GdCoGeSi2 (No. 65)
functional: PBE+U
a-axis length: 4.070 Å
unit-cell edge length b: 21.24 Å
c-axis lattice parameter: 4.011 Å

WHf3Se5Te3 (No. 156), fixed WMo3Se5Te3 cell
functional: PBE
N(E) within ~0.4 eV of EF: 0.425 states/eV per atom

Ti (Fm-3m)
functional: RPBE
C44: 58.83 GPa
Poisson's ratio (Hill): 0.340
aggregate compressional wave velocity VP: 5.859 km/s
polycrystalline shear wave velocity: 2.887 km/s
ΘD (elastic): 369.5 K
measured: Ti (P63/mmc): Poisson's ratio = 0.31 (polycrystal, 298 K), longitudinal speed of sound = 6.07 km/s (polycrystal, 295 K), transverse speed of sound = 3182 m/s (293 K); Ti (hcp, P63/mmc): Debye temperature = 430 K

Sn5STe4 (No. 139), 1.5 GPa
functional: PBE
mean atomic volume: 30.4 A^3/atom

BaCdOS (No. 160)
functional: PBE
softest optical mode frequency at q = 0 (negative if unstable): 25.83 cm⁻¹
mean high-frequency relative permittivity: 5.969
direction-averaged n(0): 2.443

Sn2W2S7Se (No. 6)
functional: LDA
N(E) within ~0.4 eV of EF: 0.350 states/eV per atom

MgHf2Nb (No. 25), fixed MgHf2Zr cell
functional: PBEsol
theoretical band gap: 0.00 eV

Zn3S2Se (I-4m2)
functional: PBEsol
mean atomic volume: 20.2 A^3/atom

Li2TaNbO6 (No. 83)
functional: GW (G0W0@PBE)
theoretical band gap: 3.08 eV

Au4In7Sn (P-43m)
functional: MACE-MPA-0 (machine-learned potential)
B0: 54 GPa

Nb2Fe3Ge (No. 194)
functional: PBE
mean atomic volume: 13.7 A^3/atom

SnSrFeBiO6 (No. 216)
functional: PBEsol
remark: not the ground state
net magnetization: 0.29 μB per atom

zinc-blende InP (F-43m), -2% uniaxial strain along [111]
functional: PBE+D3(BJ)
theoretical direct band gap: 0.490 eV
measured: unstrained InP (F-43m): band gap = 1.34 eV (298 K)

Tl4Ga4SSe7 (No. 156), 2 GPa
functional: PBE+D3(BJ)
remark: doubtful: the gap is so narrow that the bands may be crossed or inverted
theoretical direct band gap: 0.141 eV

In5GaSb6 (P-4m2)
functional: LDA
remark: doubtful: it includes the strain energy of another functional's geometry
heat of formation: -0.09 eV/atom

MnFePtNi5 (No. 38)
functional: PBE
net magnetization: 1.24 μB per atom